First-principles data

HSE06+D3 predicts that ZnPSeS₂ (No. 12) has a calculated Eg of 2.91 eV.
r2SCAN gives CaCuSn₃ (No. 65) a density of 6.11 g/cm^3, an energy above the convex hull of competing phases of 29 meV per atom, an E_coh of 3.46 eV atom⁻¹ and a Fermi-level density of states of 0.30 per eV per atom.
HSE06 gives Zn₄Fe₄CrRh₃O₁₆ (No. 12) a calculated Eg of 2.36 eV.
r2SCAN predicts that the (011̄8) surface plane of Ti₂CN (No. 166) has a DFT-r2SCAN adsorption energy of atomic oxygen of -0.252 eV.
r2SCAN+rVV10 gives Ti₂WGa (No. 123) a bulk modulus B0 of 164 GPa.
r2SCAN predicts that the (100) surface plane of Nb₆GaSn (No. 200) (remark: on the Nb side of (100), with the saddle 0.65 eV below the gas) has a r²SCAN barrier height Eb for dissociative chemisorption of gaseous H₂O of 0.00 eV.
r2SCAN gives CaFe₂SiC (No. 63) a calculated Eg of 0.00 eV.
r2SCAN+rVV10 gives Fe(SCN)2 (C2/m) an elongation of the crystal's equilibrium form of 2.71, a flatness of the minimum-surface-energy crystal shape of 1.61, a Wulff area ratio A_{hkl}/A_total for the dominant form of 40 %, an average surface energy of the equilibrium crystal shape of 0.20 J/m², a nanoparticle formation energy (size 5 nm) of 0.142 eV atom⁻¹ and a Wadell sphericity of the Wulff polyhedron of 0.73.
r2SCAN gives the (111) surface of Pd2ZrGa (Fm-3m) a surface formation energy of 1.55 J/m².
r2SCAN predicts that the (202̄1) surface plane of beta-thorium disilicide has a vacuum work function of 3.90 eV.
HSEsol predicts that Ba₇CdAs₁₆S₃₂ (No. 1) has a ΔEf of -0.73 eV atom⁻¹.
r2SCAN+rVV10 predicts that Sr₄Mg₃Al₅ (No. 194) has a calculated Eg of 0.00 eV.
r2SCAN gives arsenopyrite-type FeSbS an atomic volume of 16.4 Å^3/atom. In the lab, FeSbS (P21/c) shows a volume of 16.63 Å³/atom (diffraction).
r2SCAN gives ZrFe₆Ga₆ (No. 71) a modulus of elasticity in shear of 77 GPa and a Young's modulus of elasticity of 195 GPa.
r2SCAN gives MgIrSi (No. 62) a modulus of elasticity in shear of 69 GPa and a Young's modulus of elasticity of 182 GPa.
HSE06 gives BaCu2Te2 (Pnma) a calculated minimum direct band gap of 1.28 eV.
r2SCANh gives Mg₁₆SbS₁₅ (No. 42) (remark: the magnetic order is undecided) a magnetic moment per atom of 0.03 Bohr magnetons per atom.
r2SCAN predicts that a neutral missing manganese atom in MnPd₂Cd (No. 139) (Mn-rich) has a formation energy of 1.44 eV.
the study of doping limits (r2SCAN+rVV10, against HSE06's band edges) gives AlGeTe₃ (No. 162) a p-type Fermi level limit above Ev of 0.17 eV.
HSEsol gives MnIn₃₁O₃₂ (No. 107) an atomic volume of 17.6 Å^3/atom.
r2SCAN+rVV10 gives FeIrSb₄C₆O₆F₂₆ (No. 1) a bulk modulus B0 of 12 GPa.
r2SCAN gives the (102) surface plane of UNi₂Ge₂ (No. 139) a surface formation energy of 1.43 J/m².
r2SCAN predicts that Hf₄In₂CN (No. 164) has a ΔEf of -0.97 eV atom⁻¹.
r2SCAN predicts that Hf₃Te₄ (No. 176) has a magnetic moment per atom of 0.00 Bohr magnetons per atom.
HSE06 gives Al₅C₃N (No. 186) a ΔEf of -0.42 eV atom⁻¹.
r2SCAN gives Ta₃O₂ (No. 123) a magnetic moment per atom of 0.00 Bohr magnetons per atom.
r2SCAN predicts that Sr2Ru3O10 (P-1) has a magnetic moment per atom of 0.00 Bohr magnetons per atom.
r2SCAN gives CsPdAs (No. 71) a density of 5.72 g/cm^3, an energy above the convex hull of competing phases of 185 meV per atom, an E_coh of 2.93 eV atom⁻¹ and a Fermi-level density of states of 0.38 per eV per atom.
HSEsol predicts that LiTlZn₁₄Ti₁₆O₄₈ (No. 146) has an atomic volume of 10.0 Å^3/atom.
r2SCAN predicts that ZrTi2S (P42/n) has a modulus of elasticity in shear of 72 GPa and a Young's modulus of elasticity of 184 GPa.
PBEsol predicts that Ce₃NpO₈ (No. 166) has a modulus of elasticity in shear of 83 GPa and a Young's modulus of elasticity of 219 GPa.
r2SCAN predicts that CdAsP (No. 33) has a density of 4.78 g/cm^3, an energy above the convex hull of competing phases of 26 meV per atom and an E_coh of 2.59 eV atom⁻¹.